First-principles data

Within DFT-r2SCAN, Zr2VB4 (Immm) is found to have a cell volume per atom of 11.0 Å³/atom.
ZrAuGa (P63mc, no. 186) was studied in r²SCAN+SOC, where its cell volume per atom equals 18.5 Å³/atom.
Within DFT-PBEsol, ScZrN2 (P4/mmm, no. 123) (-0.5% [110] uniaxial strain) is found to have a cell volume per atom of 11.4 Å³/atom.
Within DFT-r2SCAN, Mn2W (C2/m, no. 12) (remark: doubtful) is found to have a cell volume per atom of 13.4 Å³/atom.
Within DFT-PBEsol, Nb2B (R-3m) is found to have a cell volume per atom of 13.9 Å³/atom.
Within EAM (force field), Ti2TaAl5 (I4/mmm, no. 139) is found to have a cell volume per atom of 17.0 Å³/atom.
Experimentally, LiMgPdSn (F-43m) has a volume of 16.54 Å³/atom (diffraction). LiMgPdSn (F-43m, no. 216) was studied in DFT (LDA), where its cell volume per atom equals 16.0 Å³/atom.
Within DFT (LDA), BaTl2 (Imma) is found to have a cell volume per atom of 31.9 Å³/atom.
Experimentally, Bi2S3 (Pnma) has a volume of 24.91 Å³/atom (diffraction). Within MACE-MPA-0+D3(BJ) (machine-learned potential), Bi2S3 (bismuth sulphide) (R-3m, no. 166) is found to have a cell volume per atom of 25.8 Å³/atom.
Experimentally, Sn (Fd-3m) has a volume of 34.19 Å³/atom (diffraction). alpha-elemental tin (Fd-3m, no. 227) was studied in HISS, where its cell volume per atom equals 34.5 Å³/atom.
Within MACE-MPA-0 (machine-learned potential), Na3Ta2BiO9 (P-3m1, no. 164) is found to have a cell volume per atom of 13.3 Å³/atom.
MgZn4Se5 (I-4m2, no. 119) was studied in DFT-PBEsol, where its cell volume per atom equals 23.1 Å³/atom.
Within EAM (force field), Ni8AgAu (P2/m, no. 10) is found to have a cell volume per atom of 12.4 Å³/atom.
Measurements on unstrained Fe3Ge (P63/mmc) find a volume of 12.21 Å³/atom (diffraction). Within BLYP, L12 Fe3Ge (+0.8% (001) biaxial strain) is found to have a cell volume per atom of 12.8 Å³/atom.
Ge3Ga3Sb3SeS2 (P31m, no. 157) was studied in rVV10, where its cell volume per atom equals 27.2 Å³/atom.
Ga2PAs (Cm, no. 8) was studied in DFT-r2SCAN, where its cell volume per atom equals 21.5 Å³/atom.
Within SevenNet-0 (machine-learned potential), SrMg2P2O8 (R-3, no. 148) is found to have a cell volume per atom of 11.8 Å³/atom.
Experimentally, BaCdO2 (Pnma) has a volume of 16.86 Å³/atom (diffraction). Within SevenNet-l3i5 (machine-learned potential), BaCdO2 (R-3m) is found to have a cell volume per atom of 17.3 Å³/atom.
Within optB88-vdW, Li2RhO2F (P-3m1, no. 164) is found to have a cell volume per atom of 9.5 Å³/atom.
PdTl2Br6 (Fm-3m, no. 225) was studied in SevenNet-l3i5 (machine-learned potential), where its cell volume per atom equals 31.5 Å³/atom.
Ba2CdSeO6 (Fm-3m, no. 225) was studied in MACE-MPA-0+D3(BJ) (machine-learned potential), where its cell volume per atom equals 14.0 Å³/atom.
Pb3CaTe4 (Cmmm, no. 65) was studied in DFT-PBEsol, where its cell volume per atom equals 33.1 Å³/atom.
Within HSE12, NbRhCu4 (F-43m, no. 216) (under an applied pressure of 3 GPa) is found to have a cell volume per atom of 12.5 Å³/atom.
Ba2Cd2O2SeTe (P3m1) was studied in SevenNet-0 (machine-learned potential), where its cell volume per atom equals 27.8 Å³/atom.
Within PET-OMat-S (machine-learned potential), MnFeAl (Fmm2, no. 42) is found to have a cell volume per atom of 11.6 Å³/atom.
Within DFT-HSE06, TaW2Mo (Immm, no. 71) (under an applied pressure of 8 GPa) is found to have a cell volume per atom of 15.7 Å³/atom.
Within r²SCAN-L, Zr6In2N (Fm-3m, no. 225) is found to have a cell volume per atom of 20.3 Å³/atom.
Zn2ZrO4 (Pbam, no. 55) was studied in rigid-ion Morse (force field), where its cell volume per atom equals 11.7 Å³/atom.
Measurements on Fe4N (P-43m) find a volume of 10.89 Å³/atom (diffraction). Within DFT-PBEsol, γ′-tetrairon mononitride (Pm-3m, no. 221) is found to have a cell volume per atom of 10.0 Å³/atom.
Experimentally, K2PtS2 (Immm) at ambient pressure has a volume of 23.82 Å³/atom (diffraction). Within MACE-MPA-0 (machine-learned potential), K2PtS2 (Cmc21) (at 1 GPa) is found to have a cell volume per atom of 24.8 Å³/atom.
MnTiF6 (P-1) was studied in CHGNet 0.3.0 (machine-learned potential), where its cell volume per atom equals 15.4 Å³/atom.
Within rVV10, SnPtS3Se (Cm, no. 8) (+3% [001] uniaxial strain) is found to have a cell volume per atom of 22.8 Å³/atom.